formula	space group	case	measured	method	remark	result
ScPdGa₅	P4/mmm	-	-	r2SCAN meta-GGA	-	resistivity from phonons at 300 K (in the basal plane) 13.23 μΩ cm; resistivity from phonons at 300 K (along c) 32.59 μΩ cm; electron-phonon coupling constant λ 0.496; electrons' mean free path at 300 K 7.834 nm
TiNbSi₂As₂	P4mm	-	-	r2SCAN meta-GGA	-	lattice constant a 3.482 Å; lattice constant c 7.884 Å; density 6.024 g/cm³; mean distance to the nearest neighbour 2.598 Å
Mg₂Cd₃S₄Te	R3m	using the Mg₂Zn₃S₄Te cell parameters	-	HSE06 hybrid DFT	-	calculated band gap 1.43 eV
MgPb₂ZnSe₄	P4̄2m	-	-	HSE06 hybrid DFT	-	formation energy -0.69 eV/atom
PbCrF₆	R3̄	using the PbMoF₆ cell parameters	-	SevenNet-0 (machine-learned potential)	without LO-TO splitting	highest zone-center phonon 416 cm-1
Pb₂Cd₂S₃Te	Pm	-	-	DFT-LDA	doubtful: it includes the strain energy of another functional's geometry	formation energy -0.43 eV/atom
Rb2ZrCl4Br2	I4/m	-	-	r2SCAN meta-GGA	-	volume 31.8 Å³/atom
TeCl₃	Cm	pressure: 4 GPa	-	HSE06+D3	-	longest distance from Cl to its first shell of neighbours 2.653 Å; change in volume -22.64 %
GaAl₃As₄	Amm2	-	-	PET-MAD-S 1.6 (machine-learned potential)	-	mean lattice thermal conductivity at 300 K 43.51 W/(m K); mean lattice thermal conductivity at 300 K with a single isotope of each element 44.08 W/(m K)
Sr3AlO	Pm-3m	-	-	DFT-LDA	-	Poisson's ratio (Hill average) 0.260; longitudinal speed of sound in a polycrystal 4.644 km/s; transverse speed of sound in a polycrystal 2.644 km/s; elastic Debye temperature 296.4 K
Pt₃TeS₅	Cm	uniaxial strain ∥ [010]: +3%	-	r2SCAN meta-GGA	-	density of states within about 0.2 eV of the Fermi level 0.117 states/eV per atom
α-PbO2-type magnesium dihydride	-	input symmetry: Pca21, No. 29	MgH2 (P42/mnm): volume = 10.27 Å³/atom (diffraction)	PET-OMAD-S (machine-learned potential)	-	volume 9.8 Å³/atom
HgZn₂CdSSe₃	Cm	biaxially strained by -0.75% in the (001) plane	-	HSE06 hybrid DFT	without LO-TO splitting	highest zone-center phonon 272 cm-1
Be₂CuInTe₄	I4̄2m	-	-	r2SCAN meta-GGA	-	formation energy -0.38 eV/atom
Mo₄Si₃Ge	C2/m	-	-	OFR2	doubtful: it includes the strain energy of another functional's geometry	formation energy -0.11 eV/atom
GaSb₄As₅	Cm	-	-	DFT (PBEsol)	-	calculated smallest direct gap 0.608 eV
Mo₃S₅Te	P31m	using the Hf₃S₅Te cell parameters	-	mTASK	doubtful: a control may not isolate what it is meant to, or may not be quite as described	density of states within about 0.2 eV of the Fermi level 0.489 states/eV per atom
Hf₂TaNbGe₂	Immm	+4.5% shear, axes [001] and [010]	-	PET-OMAD-S (machine-learned potential)	without LO-TO splitting	highest zone-center phonon 264 cm-1
cubic titanium disulphide	-	+2.25% shear, axes [110] and [001]	-	r2SCAN meta-GGA	without LO-TO splitting	highest zone-center phonon 383 cm-1
FeN₄ (iron tetranitride)	P1̄	under biaxial strain of -3% in the (001) plane, other dimensions fixed	-	r2SCAN meta-GGA	-	magnetic moment 0.00 μB/atom
SnIn2GeN4	I-42m	-	-	r2SCAN meta-GGA	-	lowest optical phonon at the zone centre (negative if imaginary) 72.58 cm⁻¹
L12 Pd₃Sn	-	-	-	PBEsol+DMFT	-	largest lasting moment of a d shell in the paramagnet 0.015 μB; largest instantaneous moment of a d shell 0.673 μB; mass enhancement of the quasiparticles 1.026
Y₂O₃ (yttrium sesquioxide)	Pbcn	-	Y2O3 (cubic, Ia-3): density = 5.03 g/cm³ (theoretical density)	r2SCAN meta-GGA	-	density 5.320 g/cm³; mean distance to the nearest neighbour 2.235 Å; lattice constant a 8.323 Å; lattice constant b 5.763 Å; lattice constant c 5.878 Å; mean distance from the Y site to its 6 nearest neighbours 2.296 Å
IrPt₂Al₂	C2/m	-	-	rev-vdW-DF2	-	density of states within about 0.4 eV of the Fermi level 0.243 states/eV per atom
L12-ordered CoPt₃	-	+3.6% shear, axes [110] and [001]	-	GAM	-	lowest optical phonon at the zone centre (negative if imaginary) 119.3 cm⁻¹
AgGaSnSe4	I-4	-	-	DFT (PBEsol)	-	lowest optical phonon at the zone centre (negative if imaginary) 47.52 cm⁻¹
InGa₆P₅As₂	R3m	uniaxial strain ∥ [112̄0]: -1.5%	-	r2SCAN meta-GGA	-	lowest optical phonon at the zone centre (negative if imaginary) 35.80 cm⁻¹
Cu₂In₃	P3̄m1	-	-	r2SCAN+SOC	-	calculated band gap 0.00 eV
InGaBi2	P3m1	-	-	HSE06 hybrid DFT	-	density of states within about 0.2 eV of the Fermi level 0.043 states/eV per atom
Ba2GeO4	I4/mmm	-	Ba2GeO4 (orthorhombic, Pnma): refractive index = 1.83 (at 589 nm, least principal value)	PBEsol+D3(BJ)	-	mean electronic relative permittivity 4.548; long-wavelength refractive index (mean over directions) 2.133; birefringence (extraordinary less ordinary index) -0.035
HfZrMoIr	F4̄3m	-	-	optB88-vdW	-	volume 17.8 Å³/atom
Ti₄SnGeAs₂Te₄	I4̄2m	pressure: 1.5 GPa	-	rVV10	-	density of states within about 0.4 eV of the Fermi level 0.619 states/eV per atom